Calculated properties

Q: What does DFT-PBEsol give for CdMg4O5 [I-4m2]?
A: The static relative permittivity is 6.9.

Task: estimate the DFT-PBE result for Mn4As2P [Cmcm].
Answer: total magnetic moment per atom 1.29 Bohr magnetons per atom

Task: estimate the rSCAN result for zinc-blende gallium(III) phosphide.
Answer: average volume per atom 20.5 Å^3/atom
In experiments on it, the volume is 20.24 Å³/atom (diffraction).

Q: What does DFT-PBEsol give for InAlN2 [P3m1] (+0.5% biaxial strain in the (0001) plane)?
A: The strain perpendicular to the (0001) plane is -0.292 %.

Q: What does PBE0@PBE give for a two-dimensional (2D) nanosheet of GeBi2Te4?
A: The calculated band gap E_g is 1.35 eV.

Task: estimate the DFT-PBEsol result for trigonal Ge2PbC3 [P3m1, trigonal] (uniaxial strain ε = -1.5% along [0001]).
Answer: electronic DOS in a window of about ±0.2 eV centered on the Fermi energy 0.147 states/eV per atom, E(ε) − E(0) 2.865 meV/atom and uniaxial normal stress (compression negative) -3.999 GPa

Q: What does DFT-PBEsol give for KIn2Cl3 [Immm]?
A: The lowest zone-center optical phonon frequency (negative if imaginary) is -55.93 cm-1, the one-third of the trace of the high-frequency dielectric tensor is 4.447 and the mean long-wavelength refractive index is 2.109.

Q: What does GFN1-xTB (tight binding) give for cubic germanium [Ia-3, cubic] (2 GPa) (remark: without LO-TO splitting)?
A: The highest-frequency Γ mode without LO–TO splitting is 230 cm-1.
When Ge (Fd-3m) at ambient pressure is measured, the highest zone-centre phonon is 301 cm⁻¹ (Raman spectroscopy).